Computed values

Calculations on HgSnSrO$_{2}$I$_{2}$ [Cm] with DFT (r2SCAN) yield a volume of 26 Å³/atom.
With MACE-MPA-0 (machine-learned potential), we obtain for PdCs$_{2}$Br$_{4}$ [I4/mmm] a volume of 46 Å³/atom.
With DFT (r2SCAN), we obtain for Al$_{4}$Pt$_{2}$Rh [R-3m] a volume of 15 Å³/atom.
Calculations on HgCdZn$_{2}$S$_{3}$Se [Pm] with vdW-DF3-opt2 yield a volume of 23 Å³/atom.
With HSE12s, we obtain for PbFe$_{2}$Ca$_{3}$O$_{9}$ [P-3m1] (remark: doubtful: it relaxed to a cell whose proportions differ from the given one's by over 8%) a volume of 12 Å³/atom.
With hybrid DFT (HSE06), we obtain for AgScMg$_{4}$ [P4/mmm] a volume of 21 Å³/atom.
With r2SCAN+SOC, we obtain for Cu$_{3}$Si [P6$_{3}$/mmc] a volume of 12 Å³/atom.
Calculations on Ta5V [P4/mmm] (-1.5% uniaxial strain along [110]) with PET-OMat-S (machine-learned potential) yield a volume of 17 Å³/atom.
With SevenNet-l3i5 (machine-learned potential), we obtain for Sn$_{4}$AuPd [P4/mmm] a volume of 25 Å³/atom.
Calculations on PdPtTiMg [F-43m] with EAM (force field) yield a volume of 17 Å³/atom.
Calculations on Zn$_{2}$Cd$_{2}$Se$_{3}$Te [C2] with hybrid DFT (HSE06) yield a volume of 27 Å³/atom.
Calculations on ZnCuAgGeTe$_{4}$ [I-4] ((001) in-plane biaxial strain of -1.5%) with MACE-MPA-0 (machine-learned potential) yield a volume of 30 Å³/atom.
Calculations on WP$_{2}$ [Immm] with MS0 yield a volume of 15 Å³/atom. As measured, WP2 (Cmc21) has a volume of 14.64 Å³/atom (diffraction).
With r2SCAN+rVV10, we obtain for Se2S [C2] (-0.5% biaxial strain in the (010) plane) (remark: doubtful: it relaxed to a cell whose proportions differ from the given one's by over 8%) a volume of 26 Å³/atom.
Calculations on Nb2MoAu [Fm-3m] with MACE-MPA-0 (machine-learned potential) yield a volume of 17 Å³/atom.
Calculations on TiScMg [P4/nmm] with DFT (PBEsol) yield a volume of 20 Å³/atom.
Calculations on SnGe [P6$_{3}$mc] (uniaxially strained by +1% along [0001]) with SCAN yield a volume of 29 Å³/atom.
With SevenNet-0 (machine-learned potential), we obtain for Sc$_{3}$LuN$_{4}$ [P-6m2] a volume of 14 Å³/atom.
With DFT (LDA), we obtain for Cu$_{4}$PdHf [F-43m] a volume of 13 Å³/atom.
With HSE06+D3(BJ), we obtain for La$_{4}$Te$_{3}$SeS$_{2}$ [Pm] a volume of 32 Å³/atom.
With DFT (r2SCAN), we obtain for Hf2ZrS6 [Cm] a volume of 23 Å³/atom.
Calculations on Ti4PAsBiSb [P2/m] (-3% biaxial strain in the (001) plane) with DFT (r2SCAN) yield a volume of 19 Å³/atom.
Calculations on ZnSe [P6422] with HSEsol yield a volume of 20 Å³/atom. As measured, ZnSe (F-43m) has a volume of 22.76 Å³/atom (diffraction).
Calculations on AlGaPBi [Cc] with LC-ωPBE yield a volume of 24 Å³/atom.
With SevenNet-0 (machine-learned potential), we obtain for Sc$_{3}$Se$_{2}$S [Immm] (uniaxially strained by +2% along [001]) a volume of 20 Å³/atom.
Calculations on RhRuZrSc [P4mm] with DFT (r2SCAN) yield a volume of 17 Å³/atom.
With hybrid DFT (HSE06), we obtain for In$_{3}$Pd$_{2}$ [P-3m1] (uniaxially strained by +1% along [11-20]) a volume of 20 Å³/atom.
Calculations on RhMo$_{2}$ [Fd-3m] with HISS yield a volume of 15 Å³/atom.
With vdW-DF, we obtain for wurtzite CdSe [P63mc] (-1% biaxial strain in the (10-10) plane) a volume of 31 Å³/atom. Experimentally, unstrained CdSe (P63mc) has a volume of 28.05 Å³/atom (diffraction).
With hybrid DFT (HSE06), we obtain for In$_{3}$Sc$_{6}$Cd$_{2}$Mg [C2/m] a volume of 22 Å³/atom.
Calculations on ZnPt$_{2}$CaSr [Imm2] with DFT (r2SCAN) yield a volume of 22 Å³/atom.
With hybrid DFT (HSE06), we obtain for Cu$_{2}$Na$_{3}$KAs$_{2}$ [Pm] a volume of 23 Å³/atom.